We ran LAK on TiTaW2 in P4/mmm and found that its atomic volume is 17.1 Å³/atom.
In experiments on unstrained SrS (Fm-3m), the volume is 27.27 Å³/atom (diffraction). We ran SevenNet-0 (machine-learned potential) on B1 SrS (+0.75% biaxial strain in the (001) plane) and found that its atomic volume is 28.2 Å³/atom.
We ran DFT-PBEsol on NbCu3 in Pm-3m (on the lattice of NbZn3) and found that its average nearest-neighbor distance is 2.744 Å and its average Cu-site bond length (12 nearest neighbors) is 2.744 Å.
As measured, unstrained SiO2 (P3121) has a volume of 12.58 Å³/atom (diffraction). We ran PET-MAD-S 1.6 (machine-learned potential) on α-quartz SiO2 (+3% biaxial strain in the (0001) plane) and found that its atomic volume is 13.3 Å³/atom.
We ran B3LYP on Y3GaN4 in P-4m2 and found that its computed E_g is 2.72 eV.
In the lab, LiO (P63/mmc) at ambient pressure shows an optical gap of 3.0 eV (powder, 295 K, UV/Vis diffuse reflectance). We ran DFT-PBEsol on hexagonal LiO in P63/mmc (at 1.5 GPa) and found that its computed minimum direct band gap is 2.171 eV.
When Heusler ScPd2In is calculated with SCAN, the computed E_g is 0.00 eV.
In the lab, Sc (P63/mmc) shows a volume of 25.00 Å³/atom (diffraction). We ran PET-OMAD-S (machine-learned potential) on hcp Sc in P63/mmc and found that its atomic volume is 23.6 Å³/atom.
When TiMo5Pt2 in P-4m2 is calculated with DFT-PBEsol, the density of states N(E) averaged over approximately E_F ± 0.2 eV is 1.086 states/eV per atom, the Hill shear modulus is 98.07 GPa, the Young's modulus (Voigt–Reuss–Hill average) is 262.1 GPa, the single-crystal elastic constant C11 is 492.6 GPa, the single-crystal elastic constant C12 is 165.9 GPa and the single-crystal elastic constant C13 is 158.6 GPa.
When antifluorite Mg2Ge in Fm-3m (on the lattice of Mg2Si) is calculated with DFT-PBE, the softest optical mode frequency at q = 0 (negative if unstable) is 218.9 cm-1.
Measurements on CdSe (P63mc) find a volume of 28.05 Å³/atom (diffraction). When zinc-blende CdSe in F-43m is calculated with PET-MAD-S 1.6+D3(BJ) (machine-learned potential), the atomic volume is 28.4 Å³/atom.
When GaAlN2 in R-3m (+1.6% uniaxial strain along [0001]) is calculated with DFT (LDA), the computed minimum direct band gap is 2.568 eV.
When fluorite-type CoSi2 in Fm-3m (at 15 GPa) is calculated with DFT-PBEsol, the electron-phonon coupling parameter is 0.341 and the electronic MFP λ_e (T = 300 K) is 12.84 nm.
When Ti (P63/mmc) is measured, the plasma energy is 2.52 eV (Drude fit by eye to infrared optical constants). When Ti in Im-3m is calculated with AM05, the density of states N(E) averaged over approximately E_F ± 0.2 eV is 2.162 states/eV per atom, the average Fermi velocity is 3.080 10⁵ m/s, the free-carrier plasma energy averaged over all directions is 6.161 eV, the directionally averaged resistivity–mean free path product is 4.575 10⁻¹⁶ Ω m² and the total energy relative to the hexagonal close-packed (A3) phase is 99.79 meV per atom.
We ran DFT-r2SCAN on Mg3In in P63/mmc and found that its crystal density is 3.534 g cm⁻³, its average nearest-neighbor distance is 3.126 Å, its unit-cell parameter a is 6.336 Å, its c-axis lattice parameter is 5.074 Å and its average distance between In and its 12 nearest neighbours is 3.150 Å.
When NiSe in P63/mmc (on the lattice of NiS) is calculated with DFT-r2SCAN, the magnetic moment is 0.00 μB/atom.
Experiment gives BaCu2Se2 (I4/mmm) a volume of 21.52 Å³/atom (diffraction). When BaCu2Se2 in I4/mmm is calculated with DFT (LDA), the atomic volume is 20.1 Å³/atom.
We ran DFT-r2SCAN on Li2PtCl6 in Fm-3m and found that its formation energy from the elements is -1.09 eV per atom.
When VC2 in P6/mmm (on the lattice of VB2) is calculated with DFT-PBEsol, the average nearest-neighbor distance is 1.908 Å and the average C-site bond length (3 nearest neighbors) is 1.722 Å.
Measurements on CsLiF2 (C2/c) find a volume of 17.88 Å³/atom (diffraction). We ran PET-OMAD-S (machine-learned potential) on CsLiF2 in P4/mmm and found that its atomic volume is 20.7 Å³/atom.
In the lab, unstrained Na (Im-3m) shows an electron–phonon coupling constant of 0.16 (recommended thermodynamic lambda). We ran DFT-PBEsol on Na in Im-3m (+0.5% biaxial strain in the (110) plane) and found that its electron-phonon coupling parameter is 0.184 and its electronic MFP λ_e (T = 300 K) is 38.26 nm.
Experiment gives Y2Si2O7 (γ, P21/c) a bulk modulus of 112 GPa (ceramic). When beta-Y2Si2O7 in C2/m is calculated with PET-OMAD-S (machine-learned potential), the incompressibility is 141 GPa.
When β1-Ni3Si is calculated with DFT-PBEsol, the incompressibility is 239 GPa.
We ran LAK on BeHgS2 in R3m (+3.6% uniaxial strain along [0001], other dimensions held) and found that its average electron effective mass is 0.17 m₀.
Experimentally, YAl2Si2 (P-3m1) has a band gap of 0 eV (CaAl2Si2 type, a metal, no gap). We ran DFT-r2SCAN on YAl2Si2 in P-3m1 and found that its computed E_g is 0.00 eV.
We ran RPBE on β-LiAl in Fd-3m and found that its density of states N(E) averaged over approximately E_F ± 0.2 eV is 0.176 states/eV per atom and its average Fermi velocity is 5.509 10⁵ m/s.
When Cu2RhPt in I4/mmm is calculated with SevenNet-l3i5 (machine-learned potential) (remark: doubtful: it relaxed to a cell whose proportions differ from the given one's by over 8%), the formation energy from the elements is -0.05 eV per atom.
We ran DFT-PBEsol on CaPd2Si2 in I4/mmm and found that its atomic volume is 17.1 Å³/atom.
In experiments on unstrained MgF2 (P42/mnm), the band gap is 12.4 eV (reflectance). We ran GW (G₀W₀@LDA) on rutile MgF2 (+2% uniaxial strain along [001]) and found that its computed minimum direct band gap is 11.57 eV.
We ran DFT (LDA) on SrSi in Cmcm (on the lattice of CaSi) (remark: doubtful) and found that its average Fermi velocity is 3.315 10⁵ m/s.
We ran DFT-PBEsol on W2NbC3 in P-6m2 and found that its crystal density is 12.97 g cm⁻³, its average nearest-neighbor distance is 2.192 Å, its unit-cell parameter a is 2.935 Å, its c-axis lattice parameter is 8.528 Å and its average Nb-site bond length (6 nearest neighbors) is 2.259 Å.
We ran DFT-PBEsol on Sr2SeS in P4/mmm and found that its atomic volume is 28.3 Å³/atom.